Simulation summary

formula  symmetry  system  functional  remark  result  experimental value
TiSn<sub>3</sub>S<sub>3</sub>Se<sub>5</sub>  P3m1, No. 156  +1.6% strain along the [1-100] axis, no transverse cell relaxation  PET-MAD-S 1.6+D3(BJ) (machine-learned potential)  -  wavenumber of the lowest-lying optical phonon at the Brillouin zone centre (negative if imaginary) 15.61 cm-1  -
monoclinic CdBaB₂O₅  C2, No. 5  in the BaMgB₂O₅ lattice  SCAN+rVV10  -  calculated min. direct gap 3.741 eV  -
Mo<sub>2</sub>S<sub>2</sub>SeTe  Cm, No. 8  -1% (100) biaxial strain  HSE06+D3(BJ)  -  mean atomic volume 18.3 Å³/atom  -
MgNiCuZn  F-43m, No. 216  under an applied pressure of 2.5 GPa  HSE06  without LO-TO splitting  highest-frequency Γ mode without LO–TO splitting 308 cm-1  -
BaIrSnO<sub>6</sub>  P312, No. 149  using the BaIrGeO<sub>6</sub> cell parameters  HSE06  -  total magnetic moment per atom 0.33 μB/atom  -
ZrZnIn<sub>2</sub>  P4/mmm, No. 123  -  PET-OMat-S (machine-learned potential)  -  mean atomic volume 20.5 Å³/atom  -
ScSb3Se2Te4  Pm  -  r2SCAN+D3(BJ)  -  Sb–neighbour distance averaged over the 6 closest atoms 3.021 Å  -
Ge6SiC  Pm  -  optB88-vdW  -  density of states within about 0.4 eV of the Fermi energy 0.146 states/eV per atom  -
AgBiO3  C2/m  -  r2SCAN-L  -  mean atomic volume 15.5 Å³/atom  AgBiO3 (R-3): volume 14.81 Å³/atom (diffraction)
InP  Fm-3m, No. 225  using the ScP cell parameters  PET-OMat-S (machine-learned potential)  without LO-TO splitting  highest-frequency Γ mode without LO–TO splitting 208 cm-1  unstrained InP (zinc blende (B3), F-43m): highest zone-centre phonon 306.9 cm⁻¹ (confocal micro-Raman)
Cd<sub>3</sub>HgTl<sub>4</sub>Cl<sub>4</sub>  I-42m, No. 121  (001) biaxial strain, ε<sub>∥</sub> = +2.4%, ε<sub>⊥</sub> = 0  r2SCAN-L  -  calculated E<sub>g</sub> 0.00 eV  -
Rb3WO3F3  R3  on the lattice of K3WO3F3  r2SCAN+D3(BJ)  without LO-TO splitting  highest-frequency Γ mode without LO–TO splitting 952 cm-1  -
BaSrAl<sub>2</sub>Ga<sub>2</sub>O<sub>8</sub>  P-3, No. 147  +1% (0001) biaxial strain  PBEsol  -  strain energy per atom 1.899 meV atom⁻¹; half-trace of the in-plane stress tensor (compression negative) 2.161 GPa  -
ZrAgAl  P-6m2, No. 187  -1.5% [0001] uniaxial strain  PBEsol  -  density of states within about 0.2 eV of the Fermi energy 0.727 states/eV per atom; mean Fermi velocity ⟨v<sub>F</sub>⟩ 3.492 10⁵ m/s; strain energy per atom 1.075 meV atom⁻¹; uniaxial tensile stress (negative in compression) -0.939 GPa  -
HfZr<sub>3</sub>N<sub>4</sub>Se<sub>2</sub>  Cm, No. 8  -  GW (G0W0@r2SCAN)  -  calculated E<sub>g</sub> 1.05 eV  -
SrCaSe<sub>4</sub>  P2/c, No. 13  -  HSE06  -  mean atomic volume 28.8 Å³/atom  -
BaSrPdAg  Amm2, No. 38  -1% (001) biaxial strain  PET-OMat-S (machine-learned potential)  without LO-TO splitting  highest-frequency Γ mode without LO–TO splitting 115 cm-1  -
Pt2IBr3  P1  -  PET-OMat-S (machine-learned potential)  -  K<sub>0</sub> 4 GPa  -
Mg<sub>2</sub>Sc<sub>6</sub>CO  Fm-3m, No. 225  -  WC  -  density of states within about 0.2 eV of the Fermi energy 1.128 states/eV per atom  -
Cu<sub>2</sub>ZrP<sub>2</sub>  P-3m1, No. 164  -  HSE12  -  wavenumber of the lowest-lying optical phonon at the Brillouin zone centre (negative if imaginary) 112.2 cm-1  -
Hf2TiSe4S2  C2/m  -  LDA  -  calculated E<sub>g</sub> 0.00 eV  -
Ga<sub>3</sub>AlAs<sub>2</sub>Sb<sub>2</sub>  Pmm2, No. 25  +1.6% (100) biaxial strain  r2SCAN  -  calculated E<sub>g</sub> 0.20 eV  -
CSi<sub>5</sub>  P2/m, No. 10  -  PBEsol  -  ΔE<sub>f</sub> 0.24 eV atom⁻¹  -
KVBr<sub>5</sub>Cl  Imm2, No. 44  -  r2SCAN  -  density 3.388 g/cm3; average nearest-neighbor distance ⟨d<sub>NN</sub>⟩ 2.528 Å; lattice parameter along the a axis 7.367 Å; b-axis lattice constant 8.570 Å; lattice parameter c 8.150 Å; mean Cl NN distance 2.259 Å  -
K6Hg3O  C2/m  at 2 GPa  optPBE-vdW  -  calculated E<sub>g</sub> 0.00 eV  -
Lu2NiZn  Amm2  -  r2SCAN  without LO-TO splitting  highest-frequency Γ mode without LO–TO splitting 187 cm-1  -
Sc<sub>2</sub>AlN<sub>3</sub>  I4/mmm, No. 139  -1% (001) biaxial strain  r2SCAN  -  calculated min. direct gap 0.776 eV  -
L12 TiCo3  Pm-3m  -  MN15-L  doubtful  total magnetic moment per atom 0.68 μB/atom  -
BaZnTe2O7  Ama2  -1% biaxial strain in the (001) plane  HSE06  without LO-TO splitting  highest-frequency Γ mode without LO–TO splitting 820 cm-1  -
MgZnGeS4  I-4  -1.2% uniaxial strain along [110]  r2SCAN  without LO-TO splitting  highest-frequency Γ mode without LO–TO splitting 390 cm-1  -
Sn<sub>2</sub>GeSi  P-4m2, No. 115  -1.5% (001) biaxial strain  evGW@r2SCAN  doubtful  calculated E<sub>g</sub> 0.53 eV  -
Nb<sub>4</sub>N<sub>5</sub>  I4/m, No. 87  +0.8% (001) biaxial strain  PET-MAD-S 1.6 (machine-learned potential)  -  mean atomic volume 11.4 Å³/atom  unstrained Nb4N5 (I4/m): volume 11.28 Å³/atom (diffraction)